- Ir3Ga2Al in P4/mmm: r2SCAN field gradient Vzz (Ga) -0.35 ×10²¹ V/m², field gradient's asymmetry (Ga) 0.00, quadrupole coupling size (Ga) 1.46 MHz, highest NQR line (Ga) 0.731 MHz, field gradient Vzz (Al) 0.22 ×10²¹ V/m², field gradient's asymmetry (Al) 0.00
- La6CoIn2C (lanthanum cobalt indium carbide) in R-3: r2SCAN field gradient Vzz (La) -11.5 ×10²¹ V/m², field gradient's asymmetry (La) 0.28, quadrupole coupling size (La) 57.1 MHz, highest NQR line (La) 12.1 MHz, field gradient Vzz (Co) -0.26 ×10²¹ V/m², field gradient's asymmetry (Co) 0.01
- intermetallic V6GaAl5 in Immm: r2SCAN field gradient Vzz (Ga) -7.20 ×10²¹ V/m², field gradient's asymmetry (Ga) 0.37, quadrupole coupling size (Ga) 29.8 MHz, highest NQR line (Ga) 15.2 MHz
- Rb3U3TiS8 (rubidium uranium titanium sulfide) in R-3m: r2SCAN+rVV10 field gradient Vzz (Rb) -6.87 ×10²¹ V/m², field gradient's asymmetry (Rb) 0.41, quadrupole coupling size (Rb) 22.2 MHz, highest NQR line (Rb) 11.4 MHz, field gradient Vzz (Ti) 2.16 ×10²¹ V/m², field gradient's asymmetry (Ti) 0.00
- CaNi4As2 in R-3m: r2SCAN field gradient Vzz (Ca) -0.75 ×10²¹ V/m², field gradient's asymmetry (Ca) 0.00, quadrupole coupling size (Ca) 0.736 MHz, highest NQR line (Ca) 0.158 MHz, field gradient Vzz (As) -6.11 ×10²¹ V/m², field gradient's asymmetry (As) 0.00
- La4BiNSe2 in Cmcm: r2SCAN+rVV10 field gradient Vzz (Bi) 41.0 ×10²¹ V/m², field gradient's asymmetry (Bi) 0.20, quadrupole coupling size (Bi) 419 MHz, highest NQR line (Bi) 69.5 MHz, field gradient Vzz (N) 1.10 ×10²¹ V/m², field gradient's asymmetry (N) 0.16
- Hf2C (hafnium carbide) in R-3m: r2SCAN field gradient Vzz (Hf) 1.08 ×10²¹ V/m², field gradient's asymmetry (Hf) 0.00, quadrupole coupling size (Hf) 88.1 MHz, highest NQR line (Hf) 18.9 MHz, field gradient Vzz (C) 0.71 ×10²¹ V/m², field gradient's asymmetry (C) 0.00
- gallium(III) nitride in P4_2/mnm: r2SCAN field gradient Vzz (Ga) 5.50 ×10²¹ V/m², field gradient's asymmetry (Ga) 0.29, quadrupole coupling size (Ga) 22.7 MHz, highest NQR line (Ga) 11.5 MHz, field gradient Vzz (N) 0.44 ×10²¹ V/m², field gradient's asymmetry (N) 0.80; vs measured: GaN (P63mc): quadrupole coupling = 2.8 MHz (for Ga, for ⁶⁹Ga, by nuclear magnetic resonance, on a polycrystal)
- RbPbGaTe3 (rubidium lead gallium telluride) in Cmcm: r2SCAN+rVV10 field gradient Vzz (Rb) -0.26 ×10²¹ V/m², field gradient's asymmetry (Rb) 0.51, quadrupole coupling size (Rb) 0.832 MHz, highest NQR line (Rb) 0.434 MHz, field gradient Vzz (Pb) 7.50 ×10²¹ V/m², field gradient's asymmetry (Pb) 0.09
- EuAu2AlSi (europium gold aluminum silicide) in P4/nmm: r2SCAN field gradient Vzz (Eu) 5.41 ×10²¹ V/m², field gradient's asymmetry (Eu) 0.06, quadrupole coupling size (Eu) 118 MHz, highest NQR line (Eu) 35.4 MHz, field gradient Vzz (Al) -0.41 ×10²¹ V/m², field gradient's asymmetry (Al) 0.04
- La2Cu4SnGe3 (lanthanum copper tin germanide) in P-4m2: r2SCAN field gradient Vzz (La) 5.53 ×10²¹ V/m², field gradient's asymmetry (La) 0.23, quadrupole coupling size (La) 27.5 MHz, highest NQR line (La) 5.87 MHz, field gradient Vzz (Sn) -20.8 ×10²¹ V/m², field gradient's asymmetry (Sn) 0.00
- ZrTi3Sb2 (zirconium titanium antimonide) in Pmc2_1: r2SCAN field gradient Vzz (Zr) -6.06 ×10²¹ V/m², field gradient's asymmetry (Zr) 0.01, quadrupole coupling size (Zr) 25.8 MHz, highest NQR line (Zr) 7.74 MHz
- CoVTe4 in P2/m: r2SCAN+rVV10 field gradient Vzz (Co) 2.41 ×10²¹ V/m², field gradient's asymmetry (Co) 0.53, quadrupole coupling size (Co) 24.5 MHz, highest NQR line (Co) 5.10 MHz, field gradient Vzz (V) 4.07 ×10²¹ V/m², field gradient's asymmetry (V) 0.72
- La2Ru3PtGe4 in P-4m2: r2SCAN field gradient Vzz (La) -11.4 ×10²¹ V/m², field gradient's asymmetry (La) 0.04, quadrupole coupling size (La) 56.9 MHz, highest NQR line (La) 12.2 MHz
- intermetallic BaSr2LaIn4 in R-3m: r2SCAN field gradient Vzz (Ba) 0.51 ×10²¹ V/m², field gradient's asymmetry (Ba) 0.00, quadrupole coupling size (Ba) 2.89 MHz, highest NQR line (Ba) 1.45 MHz, field gradient Vzz (Sr) 1.25 ×10²¹ V/m², field gradient's asymmetry (Sr) 0.00
- PbCuScSe3 in Cmcm: r2SCAN field gradient Vzz (Pb) -7.08 ×10²¹ V/m², field gradient's asymmetry (Pb) 0.62, field gradient Vzz (Cu) 0.94 ×10²¹ V/m², field gradient's asymmetry (Cu) 0.37, quadrupole coupling size (Cu) 4.98 MHz, highest NQR line (Cu) 2.55 MHz
- YPTe in Pnma: r2SCAN field gradient Vzz (Y) -1.18 ×10²¹ V/m², field gradient's asymmetry (Y) 0.67, field gradient Vzz (P) -11.9 ×10²¹ V/m², field gradient's asymmetry (P) 0.55, field gradient Vzz (Te) 6.96 ×10²¹ V/m², field gradient's asymmetry (Te) 0.40
- Sr2LaSb2 in P-3m1: r2SCAN+rVV10 field gradient Vzz (La) 1.16 ×10²¹ V/m², field gradient's asymmetry (La) 0.00, quadrupole coupling size (La) 5.76 MHz, highest NQR line (La) 1.24 MHz, field gradient Vzz (Sr) 2.01 ×10²¹ V/m², field gradient's asymmetry (Sr) 0.00
- In2Ta2NbS6 (indium tantalum niobium sulfide) in R32: r2SCAN field gradient Vzz (In) -5.65 ×10²¹ V/m², field gradient's asymmetry (In) 0.00, quadrupole coupling size (In) 105 MHz, highest NQR line (In) 17.6 MHz, field gradient Vzz (Ta) -7.36 ×10²¹ V/m², field gradient's asymmetry (Ta) 0.00
- CsYO2 (cesium yttrium oxide) in P6_3/mmc: r2SCAN field gradient Vzz (Cs) -24.7 ×10²¹ V/m², field gradient's asymmetry (Cs) 0.00, quadrupole coupling size (Cs) 2.05 MHz, highest NQR line (Cs) 0.439 MHz, field gradient Vzz (Y) 10.1 ×10²¹ V/m², field gradient's asymmetry (Y) 0.00
- BaSI in C2/m: r2SCAN+rVV10 field gradient Vzz (Ba) 8.94 ×10²¹ V/m², field gradient's asymmetry (Ba) 0.31, quadrupole coupling size (Ba) 51.0 MHz, highest NQR line (Ba) 25.9 MHz, field gradient Vzz (S) 28.1 ×10²¹ V/m², field gradient's asymmetry (S) 0.11
- Ca3YV4O12 (calcium yttrium vanadium oxide) in Pm: r2SCAN+U field gradient Vzz (Y) -5.81 ×10²¹ V/m², field gradient's asymmetry (Y) 0.05
- LiCe2Br8 (lithium cerium bromide) in C2/m: r2SCAN+rVV10 field gradient Vzz (Li) 0.06 ×10²¹ V/m², field gradient's asymmetry (Li) 0.53, quadrupole coupling size (Li) 0.055 MHz, highest NQR line (Li) 0.029 MHz
- RbAcSn2Br8 (rubidium actinium tin bromide) in P-1: r2SCAN+rVV10 field gradient Vzz (Sn) -11.2 ×10²¹ V/m², field gradient's asymmetry (Sn) 0.14